DFT results

Compound, Symmetry, Case, experiment, Method, Remark, Highest Γ-point phonon frequency [cm-1]
Fe2CoSi, F-43m, on the lattice of Fe2CoGe, -, PET-OMat-S (machine-learned potential), without LO-TO splitting, 283
SrBi2S6, "P-31m, trigonal", +1% axial strain in the [1-100] direction, -, DFT (PBEsol), without LO-TO splitting, 287
Sc4YN5, "Immm, orthorhombic", -, -, r2SCAN meta-GGA, without LO-TO splitting, 650
ordered MoS1.75Te0.25, "R3m, rhombohedral", -, -, DFT-LDA, without LO-TO splitting, 449
Sc2ZnSnO6, "R3, rhombohedral", +2% axial strain in the [0001] direction, -, r2SCAN meta-GGA, without LO-TO splitting, 646
BaZnTe2O7, "Ama2, orthorhombic", "-3% biaxial strain parallel to (001), zero out-of-plane strain", -, HSE06 hybrid DFT, without LO-TO splitting, 846
ordered LaTa0.5Nb1.5Au2, "C222, orthorhombic", -, -, r2SCAN meta-GGA, without LO-TO splitting, 187
SrLa2Ga3, P4/mmm, -, -, r2SCAN meta-GGA, without LO-TO splitting, 134
Cs2Al2As2S, "C2/m, monoclinic", external pressure of 8 GPa, -, B3LYP, without LO-TO splitting, 477
In2Te3, "I41md, tetragonal", -, -, r2SCAN meta-GGA, without LO-TO splitting, 201
AgCo2Al3, "P4/mmm, tetragonal", -, -, PET-OMAD-S (machine-learned potential), without LO-TO splitting, 375
scheelite LaNbO4, -, biaxially strained by +1.6% in the (001) plane, "unstrained LaNbO4 (monoclinic fergusonite, C2/c): highest zone-centre phonon 803.4 cm⁻¹ (powder, 300 K, Raman spectroscopy)", DFT (PBEsol), without LO-TO splitting, 782
MgTiO3, "Pnma, orthorhombic", at the lattice parameters of MgSiO3, "unstrained MgTiO3 (R-3): highest zone-centre phonon 714 cm⁻¹ (powder, 293 K, Raman spectroscopy)", HSE06 hybrid DFT, without LO-TO splitting, 987
breithauptite (NiSb), P63/mmc, -, -, DFT-LDA, without LO-TO splitting, 265
Ba4SrAu2S7O, "Cm, monoclinic", "+3% biaxial strain parallel to (100), zero out-of-plane strain", -, r2SCAN meta-GGA, without LO-TO splitting, 483
GaAl3N3P, Amm2, -, -, DFT (PBEsol), without LO-TO splitting, 595
Mg5ZnS2Te4, P3m1, +2.4% biaxial strain in the (0001) plane, -, r2SCAN meta-GGA, without LO-TO splitting, 369
ordered Cd0.4Hg0.4Zn0.2Te, "Cm, monoclinic", -, -, DFT (PBEsol), without LO-TO splitting, 174
Ti3InO, "Cmmm, orthorhombic", -, -, DFT (PBEsol), without LO-TO splitting, 608
NaCl-type CdS, -, "+4.5% uniaxial deformation along [001], cell otherwise fixed", "CdS (F-43m): highest zone-centre phonon 246 cm⁻¹ (film, 4.1 nm, 100 K, in situ resonant Raman)", r2SCAN meta-GGA, without LO-TO splitting, 141
Mo2Ru4AgAl, "R-3m, rhombohedral", -3.6% axial strain in the [0001] direction, -, HSE06 hybrid DFT, without LO-TO splitting, 415
ordered Ga0.75Al0.25P0.25As0.75, "Pmm2, orthorhombic", biaxially strained by +0.5% in the (001) plane, -, r2SCAN meta-GGA, without LO-TO splitting, 415
ordered Ta0.5Nb0.5W0.5Mo0.5, "I4/mmm, tetragonal", biaxially strained by -1.5% in the (001) plane, -, MACE-MPA-0 (machine-learned potential), without LO-TO splitting, 235
CdAl4P4Te, "R3m, rhombohedral", +1% axial strain in the [11-20] direction, -, r2SCAN meta-GGA, without LO-TO splitting, 451
LiThNS, "R-3m, rhombohedral", -, -, DFT (PBEsol), without LO-TO splitting, 563
Ca6S5Se, "C2/m, monoclinic", -1% axial strain in the [100] direction, -, DFT (PBEsol), without LO-TO splitting, 276
AcAgOTe, "P4/nmm, tetragonal", -, -, vdW-DF-cx, without LO-TO splitting, 389
CsS, P-6m2, -, -, r2SCAN meta-GGA, without LO-TO splitting, 456
ZrCuSn, "P63mc, hexagonal", biaxially strained by +0.5% in the (0001) plane, -, DFT (PBEsol), without LO-TO splitting, 213
YAlO2S, "P4mm, tetragonal", -, -, PET-OMAD-S (machine-learned potential), without LO-TO splitting, 626
L12 MnPt3, "Pm-3m, cubic", biaxially strained by +2% in the (111) plane, -, r2SCAN meta-GGA, without LO-TO splitting, 207
Ni2Al, "Cmc21, orthorhombic", -, -, HSE06 hybrid DFT, without LO-TO splitting, 353